We ran r2SCAN on LuSF (P4/nmm) (remark: without LO-TO splitting) and found that its highest Γ-point phonon frequency is 379 1/cm.
We ran r2SCAN on VCr2B2 (vanadium chromium boride) (#65) and found that its crystal density is 6.45 g cm⁻³, its ΔE vs. competing phases is 32 meV/atom, its crystal binding energy relative to isolated atoms is 5.31 eV/atom and its density of states at the Fermi level is 0.62 per eV per atom.
When BaHgSe2 (barium mercury selenide) (#38) is calculated with an optimally tuned hybrid (PBE-based), the tuned short-range Fock exchange fraction α is 32.0 % and the ⟨r²⟩ − ⟨r⟩² of the Wannier function used for tuning is 2.97 Å².
When Cs2NaIrF6 (Fm-3m) is calculated with r2SCAN+rVV10, the net magnetization is 0.00 μ_B/atom.
We ran r2SCAN on Ca2NI (#194) and found that its calculated band gap is 2.75 eV.
When MnF4 (phase not stated) is measured, the formation enthalpy is -1108 kJ/mol (298 K). We ran r2SCAN+U on MnF4 (manganese fluoride) (#2) and found that its formation enthalpy is -2.31 eV/atom.
When Ta3VTe2 (tantalum vanadium telluride) (#99) (treated as non-magnetic) is calculated with r2SCAN+rVV10, the crystal density is 11.29 g cm⁻³, the crystal binding energy relative to isolated atoms is 6.03 eV/atom and the density of states at the Fermi level is 0.739 per eV per atom.
We ran HSE06 on Li5Si (P6/mmm) and found that its V/N is 15.4 Å3/atom.
When NaMnF3 (sodium manganese fluoride) (#62) is calculated with r2SCAN, the formation enthalpy is -2.94 eV/atom.
As measured, HgCsF3 (Pm-3m) has a volume of 19.09 Å³/atom (diffraction). When cubic perovskite HgCsF3 is calculated with r2SCAN, the V/N is 19.3 Å3/atom.
When Sr2CoMnO5 (P4/mmm) is calculated with r2SCAN, the V/N is 12.5 Å3/atom.
Measurements on CaMoO3 (Pnma) find a volume of 11.84 Å³/atom (diffraction). When CaMoO3 (calcium molybdenum oxide) (#62) is calculated with r2SCAN+U, the V/N is 12.0 Å3/atom.
When K4MgSb2 (R-3m) is calculated with PBE, the V/N is 46.5 Å3/atom.
Experiment gives Ag2WO4 (high-temperature, Pnn2) a density of 7.88 g/cm³. We ran r2SCAN+rVV10 on Ag2WO4 (Fddd) and found that its crystal density is 7.30 g cm⁻³, its ΔE vs. competing phases is 56 meV/atom and its crystal binding energy relative to isolated atoms is 5.11 eV/atom.
When MgCa2TeO6 (#14) is calculated with r2SCAN, the crystal density is 4.67 g cm⁻³, the ΔE vs. competing phases is -24 meV/atom and the crystal binding energy relative to isolated atoms is 5.07 eV/atom.
We ran r2SCAN+rVV10 on Rb2NiSb2 (rubidium nickel antimonide) (#63) and found that its calculated direct band gap is 0.36 eV.
When KCo2P2 (potassium cobalt phosphide) (#139) is calculated with r2SCAN, the net magnetization is 0.00 μ_B/atom.
We ran the RPA on formation and cohesion (on PBEsol's orbitals) on intermetallic Li2PtGa (#216) and found that its ΔEf^RPA is -0.64 eV/atom.
We ran PBE on stannite-type SnZnAg2S4 and found that its net magnetization is 0.00 μ_B/atom.
When Lu2O2S (#62) is calculated with r2SCAN, the formation enthalpy is -3.35 eV/atom.
When POBrCl2 (#62) is calculated with r2SCAN+rVV10, the net magnetization is 0.00 μ_B/atom.
When V2O4 (α, P21/c) is measured, the formation enthalpy is -341.1 kcal/mol (298 K). When VO2 (Pca21) is calculated with r2SCAN+U, the formation enthalpy is -2.46 eV/atom.
We ran r2SCAN on intermetallic ZrTi2Ni9 (#166) and found that its V/N is 11.9 Å3/atom.
We ran PBE0 on Sc2O6S (#23) and found that its net magnetization is 0.00 μ_B/atom.
We ran r2SCAN+rVV10 on Bi3AgTe4Br2 (#12) and found that its crystal density is 7.00 g cm⁻³ and its crystal binding energy relative to isolated atoms is 2.73 eV/atom.
We ran r2SCAN+rVV10 on TcF6 (R-3m) and found that its formation enthalpy is -2.13 eV/atom.
When NaCdBr3 (sodium cadmium bromide) (#148) is calculated with r2SCAN+rVV10, the crystal density is 4.38 g cm⁻³, the ΔE vs. competing phases is 24 meV/atom and the crystal binding energy relative to isolated atoms is 2.71 eV/atom.
We ran r2SCAN+rVV10 on OsSBr7 (#8) and found that its crystal density is 4.75 g cm⁻³ and its crystal binding energy relative to isolated atoms is 2.57 eV/atom.
When intermetallic HfIr2Cu (#225) is calculated with r2SCAN, the calculated band gap is 0.00 eV.
When BeNaAsO4 (#82) is calculated with r2SCAN, the calculated band gap is 5.25 eV.
We ran r2SCAN on Co2O5P (#141) and found that its net magnetization is 0.00 μ_B/atom.
When CsB2F7 (#8) is calculated with HSE06, the net magnetization is 0.00 μ_B/atom.